## SrMg2Au2Al2 (R-3m)
HSE06 results
formation energy: -0.5 eV per atom

## A15 Nb<sub>3</sub>Al
r²SCAN results
formation energy: -0.2 eV per atom
measured: formation enthalpy -77 kJ/mol (powder, 298 K, Knudsen effusion vapour pressure)

## La<sub>4</sub>Au<sub>3</sub>Pb intermetallic (Pmm2)
WC results
formation energy: -0.7 eV per atom

## NbW<sub>4</sub>Mo intermetallic (C2/m)
HSE06 results
formation energy: -0.1 eV per atom

## V<sub>4</sub>Co<sub>4</sub>SiGe<sub>3</sub> (P-43m)
LDA results
remark: doubtful: it includes the strain energy of another functional's geometry
formation energy: -0.5 eV per atom

## Ni<sub>5</sub>In<sub>2</sub>Bi intermetallic (I4/mmm)
SCAN results
remark: doubtful: it includes the strain energy of another functional's geometry
formation energy: 0.2 eV per atom

## MgNbVO6 (Cm)
AM05 results
remark: doubtful: it includes the strain energy of another functional's geometry
formation energy: -2.5 eV per atom

## Ag<sub>2</sub>InAsS<sub>4</sub> (I-4)
r²SCAN results
formation energy: -0.2 eV per atom

## SrMg2Bi2O8 (R-3)
r²SCAN results
formation energy: -1.8 eV per atom

## scandium yttrium aluminum nitride (Sc<sub>2</sub>YAlN<sub>4</sub>) (Cmm2)
PBEsol results
remark: doubtful: it relaxed to a cell whose proportions differ from the given one's by over 8%
formation energy: -1.7 eV per atom

## SrCd<sub>2</sub>Pt intermetallic (Cmcm)
r2SCAN+SOC results
remark: doubtful: it includes the strain energy of another functional's geometry
formation energy: -0.6 eV per atom

## GdNiPd<sub>3</sub>In intermetallic (R3m)
r²SCAN results
remark: doubtful: it includes the strain energy of another functional's geometry
formation energy: -0.6 eV per atom

## ordered Zr<sub>0.5</sub>Hf<sub>0.5</sub>O<sub>2</sub> (R-3m)
r²SCAN results
formation energy: -3.8 eV per atom

## calcium cadmium oxide (CaCd<sub>2</sub>O<sub>3</sub>) (Cmmm)
PBEsol results
formation energy: -1.4 eV per atom

## A15 V<sub>3</sub>Pt (Pm-3n)
r²SCAN results
formation energy: -0.5 eV per atom

## SrIn5O8 (F-43m)
LAK results
remark: doubtful: it includes the strain energy of another functional's geometry
formation energy: -2.1 eV per atom